| Compound | Space group | System | Theory | Result | measured |
|---|---|---|---|---|---|
| wurtzite BP (10-10) surface | P63mc, no. 186 | 11.0 Å thick | HSE | theoretical min. direct gap 2.309 eV | BP (F-43m): smallest direct gap = 4.25 eV (film, photo- and electroreflectance) |
| In3Al3Sb3PAs2 | Cm, no. 8 | - | MACE-MPA-0+D3(BJ) (machine-learned potential) | longitudinal wave velocity of the polycrystalline aggregate 4.294 km/s; polycrystalline transverse sound velocity 2.165 km/s; elastic-constant Debye temperature T_D 238.9 K | - |
| Zr2TaC3 | P-3m1, no. 164 | Zr(Ta)^0, 24-atom supercell, referenced to the pure elements | PET-MAD-S 1.6 (machine-learned potential) | ΔE_f -0.51 eV | - |
| Sn2ZnO3 | P21/m | - | r2SCAN+D3(BJ) | bulk elastic modulus 36 GPa | - |